Calculated properties

## Zn2SSe (space group P3m1)
Stillinger-Weber (force field) results
volume: 21 Å³/atom

## Ni3Sn2Bi2 (space group Cm), +1% uniaxial strain along [100]
PBEsol results
volume: 19 Å³/atom

## HfMo5CN5 (space group P3m1)
PBE results
volume: 10 Å³/atom

## SnSi7C8 (space group P3m1), +2.4% biaxial strain in the (0001) plane
PBEsol results
volume: 11 Å³/atom

## BaCl2 (barium chloride) (space group Pnma), -2.4% biaxial strain in the (001) plane
PBEsol results
volume: 27 Å³/atom
measured: unstrained BaCl2 (Pnma): volume = 29.24 Å³/atom (diffraction)

## MgSn2ZnO4 (space group P4/nmm), at 1 GPa
PBE+D3(BJ) results
volume: 14 Å³/atom

## LiIr6P4 (space group P-6m2)
r2SCAN results
volume: 14 Å³/atom

## YSc2GaN4 (space group I-4m2)
PET-OMat-S+D3(BJ) (machine-learned potential) results
volume: 12 Å³/atom

## SnSi3C2Ge2 (space group Cmm2), at 5 GPa
GFN1-xTB (tight binding) results
volume: 16 Å³/atom

## Gd2Pt3Pd4In16 (space group Cmmm)
PBE+U results
volume: 23 Å³/atom

## Ru2Si (space group Pnma)
PBEsol results
volume: 13 Å³/atom

## ZrNbO4 (space group P4/mmm), +2.4% uniaxial strain along [001]
LDA results
volume: 10 Å³/atom

## RuFeCoSi (space group F-43m)
PBEsol results
volume: 12 Å³/atom

## Ca2SrP2O8 (space group R-3m), +2.4% uniaxial strain along [0001]
PBEsol results
volume: 12 Å³/atom

## α-cesium lead iodide (space group Pm-3m)
PET-OMat-S (machine-learned potential) results
volume: 52 Å³/atom
measured: CsPbI3 (Pnma): volume = 47.46 Å³/atom (295 K, diffraction)

## SiGe (space group P63/mmc)
r2SCAN results
volume: 18 Å³/atom

## Co4GeSi3 (space group P21), +3.6% uniaxial strain along [010]
PBEsol results
volume: 12 Å³/atom

## Bi2Sc4SeTe8 (space group Cm)
PBE+D3(BJ) results
volume: 30 Å³/atom

## WMoAl10 (space group P312), at 16 GPa
PBE results
volume: 14 Å³/atom

## InGaPSb (space group Pmm2), -2.4% biaxial strain in the (001) plane
PW91 results
volume: 28 Å³/atom

## CdSnS2 (space group R3m), -1.5% uniaxial strain along [1-100]
PBE+D3(BJ) results
volume: 27 Å³/atom

## Ge2ZrSnO6 (space group P4/mmm)
MACE-MPA-0 (machine-learned potential) results
volume: 14 Å³/atom

## Mg2CdWO6 (space group Imm2)
r2SCAN results
volume: 15 Å³/atom

## CdZnS2 (space group P-4m2), -0.5% biaxial strain in the (110) plane
PBE+D3 results
volume: 22 Å³/atom